Crystal; Symmetry; System; experiment; Functional; Calculated minimum vertical band gap [eV]
NbIrPb; F-43m; -; -; N12-SX; 2.177
SiC; Imm2; -; SiC (cubic, F-43m): smallest direct gap 6.0 eV (300 K); evGW0@r2SCAN; 2.618
NaScBi2O6; R3; +3% biaxial strain in the (0001) plane; -; hybrid DFT (HSE06); 1.500
Ag2SbOF5; Imm2; -; -; GW (G0W0 from r2SCAN); 4.512
zincblende MgTe; -; +2% uniaxial strain along [001], other dimensions held; unstrained MgTe (F-43m): band gap 3.6 eV; TASK; 4.582
BaP2O6; P-31m; -; -; hybrid DFT (HSE06); 7.048
alarsite (AlAsO4); -; +0.75% biaxial strain in the (0001) plane; -; DD-RSH-CAM; 9.492
AgCuBi2Se4; I-4; at 4 GPa; -; PBE0-1/3; 2.509